Simulation summary

NbNi2 (space group Cmcm), -0.8% biaxial strain in the (001) plane / SevenNet-0 (machine-learned potential) / average volume per atom 13.0 Å³/atom
Al4As3Bi (space group P-43m) / PET-OMAD-S (machine-learned potential) / ΔH_f -0.25 eV per atom
ordered Ba0.5Ca0.5Te (space group P4/mmm, no. 123) / r2SCAN / calculated E_g (direct) 1.969 eV
Hf2WAu (space group P4/mmm, no. 123) / vdW-DF3-opt2 (remark: without LO-TO splitting) / maximum zone-center phonon frequency (no LO-TO splitting) 164 1/cm
Nb5Au (space group P4/mmm, no. 123) / PET-OMat-S (machine-learned potential) / average volume per atom 18.3 Å³/atom
ZrGe2O6 (space group P-31m, no. 162), shear strain of +2.25% between the [11-20] and [0001] directions / r2SCAN / average nearest-neighbor distance 1.908 angstrom / shortest Zr–neighbor distance in the first coordination shell 2.100 angstrom / longest center-to-vertex distance in the Zr coordination polyhedron 2.141 angstrom
ZnTl2Se4 (space group I-4, no. 82) / HSE06 / calculated E_g (direct) 1.034 eV
ordered CuIn0.5Ga0.5SeS (space group Fmm2, no. 42) / HSE06 / average volume per atom 21.7 Å³/atom
copper indium selenide (space group P-4m2, no. 115) / r2SCAN / bulk modulus B 61 GPa [experimental value: CuInSe2 (chalcopyrite, I-42d): bulk modulus 48 GPa]
BiMoN3 (space group Cmcm, no. 63), using the YMoN3 cell parameters / HSE06 / min. optical phonon freq. at Γ (imag. as negative) 54.93 1/cm
Y3Fe2Hg (space group P4/mmm, no. 123) / HSE06 (remark: not the ground state) / calculated band-gap energy 0.00 eV
ordered ZnSi0.5Ge0.5Se3 (space group R3, no. 146), under uniaxial strain of -1.5% in the [0001] direction / HSE06+D3(BJ) / average volume per atom 20.4 Å³/atom
Pt2Mo-type MoNi2 (space group Immm) / PBEsol / average DOS within approximately ±0.2 eV of the Fermi level 0.711 states/eV per atom / average v_F 3.830 10⁵ m/s
SrHfNiAs2 (space group I-4m2, no. 119), using the SrTiNiAs2 cell parameters / LDA / calculated band-gap energy 0.00 eV
In2AlSb3 (space group Cmc2_1, no. 36) / r2SCAN (remark: without LO-TO splitting) / maximum zone-center phonon frequency (no LO-TO splitting) 303 1/cm
AgPd5Al4 (space group P4/mmm, no. 123) / PET-OMat-S (machine-learned potential) / bulk modulus B 137 GPa
La3Mg2Ga (space group P-3m1, no. 164) / r2SCAN / average volume per atom 29.5 Å³/atom
CaYIr3Rh (space group R3m, no. 160) / r2SCAN / average DOS within approximately ±0.4 eV of the Fermi level 0.726 states/eV per atom / maximum zone-centre vibrational frequency of the computational cell 233.5 1/cm / ΔE_mix vs. F-43m CaYIr4 and F-43m CaYRh4 -8.568 meV atom⁻¹
Mg2CdZnS4 (space group Amm2) / PBEsol / harmonic mean of the directional hole effective masses 0.551 m0 / Voigt–Reuss–Hill shear modulus 20.49 GPa / modulus of elasticity (Hill average) 55.39 GPa / VRH Poisson's ratio 0.352 / longitudinal sound speed in the polycrystalline material 5.199 km s⁻¹
ordered Mg0.25Hg0.25Zn0.5S (space group R3m, no. 160) / MACE-MPA-0 (machine-learned potential) / min. optical phonon freq. at Γ (imag. as negative) 35.61 1/cm
SnS2 (space group Pnnm) / LDA / average volume per atom 23.2 Å³/atom
MoVS2Se2 (space group P3m1, no. 156), under 2 GPa / optB86b-vdW / average volume per atom 18.1 Å³/atom
K2Mg3GeP4 (space group C222) / PBEsol / average volume per atom 24.1 Å³/atom
GaB2As3 (space group P3m1, no. 156) / PBEsol / min. optical phonon freq. at Γ (imag. as negative) 71.62 1/cm
SnSb2S2Te2 (space group R3m), +0.8% uniaxial strain along [1-100] / r2SCAN+rVV10 / lattice parameter c 39.81 angstrom / density ρ 5.706 g cm⁻³ / average nearest-neighbor distance 2.871 angstrom / shortest Sn–neighbor distance in the first coordination shell 2.921 angstrom / longest center-to-vertex distance in the Sn coordination polyhedron 3.221 angstrom / mean ε_trans -0.320 %
Zn6TiO8 (space group Fm-3m, no. 225) / MS0 / average volume per atom 10.5 Å³/atom
VRh (space group P2/m), +1% biaxial strain in the (001) plane / WC / average DOS within approximately ±0.2 eV of the Fermi level 0.772 states/eV per atom
Ra2SrHf2O7 (space group I4/mmm, no. 139) / PBEsol (remark: doubtful: two programs disagree under PBEsol) / min. optical phonon freq. at Γ (imag. as negative) -27.38 1/cm
YTlSe2 (space group P63/mmc), +2% biaxial strain in the (0001) plane / r2SCAN / static dielectric constant 21.8
Sn2S3 (space group C2/m) / vdW-DF-cx / average DOS within approximately ±0.4 eV of the Fermi level 0.368 states/eV per atom
trihafnium tetranitride (space group C2/m, no. 12) / PBEsol / average volume per atom 13.0 Å³/atom [experimental value: Hf3N4 (I-43d): volume 10.75 Å³/atom (diffraction)]
Ga2AsSb (space group Pmn21) / r2SCAN / calculated band-gap energy 0.34 eV [experimental value: GaAs0.5Sb0.5 (alloy, F-43m): band gap 0.81 eV]